DFT results

LC-ωPBE run on sanmartinite (ZnWO4), r2SCAN-optimized structure finished: calculated smallest direct band-gap energy Eg,dir = 9.81 eV
DFT (r2SCAN) run on antifluorite Li2S (Fm-3m) finished: lattice parameter a = 5.690 Å [expt.: a = 5.71 Å (fluorite, X-ray diffraction)]
vdW-DF3-opt2 run on NiTa2O6 (P42/mnm) finished: V/N = 11 A^3/atom [expt.: volume 11.33 Å³/atom (diffraction)]
revPBE run on Cs2SnI6 (Fm-3m, #225) finished: lattice parameter a = 12.625 Å [expt.: a = 11.67 Å]
r²SCAN+D4 run on IrGe (Pnma) finished: formation energy per atom = -0.3 eV atom⁻¹ [expt.: formation enthalpy -66.21 kJ/mol (direct synthesis calorimetry)]
DFT (PBE) run on MnPSe3 (R-3, #148) (remark: in its own antiferromagnetic order) finished: magnetic moment = 0.0 μ_B/atom
r²SCAN+rVV10 run on Pb5S2I6 (C2/m) finished: cohesion energy = 3.06 eV atom⁻¹
optB88-vdW run on hcp Cd finished: rigidity modulus μ of the isotropic aggregate = 12.7 GPa, isotropic Young's modulus = 34.7 GPa, aggregate Poisson's ratio = 0.365, elastic stiffness c11 = 83.9 GPa, elastic stiffness c12 = 51.5 GPa, elastic stiffness c13 = 27.5 GPa [expt.: shear modulus 24.1 GPa, Young's modulus 49.9 GPa (A3), Poisson's ratio 0.3 (293 K, isotropic solid), C11 114.1 GPa (hcp (Mg type), single crystal), C12 39.8 GPa (hexagonal, single crystal, 293 K, isothermal), C13 39.9 GPa (hexagonal, single crystal, 300 K)]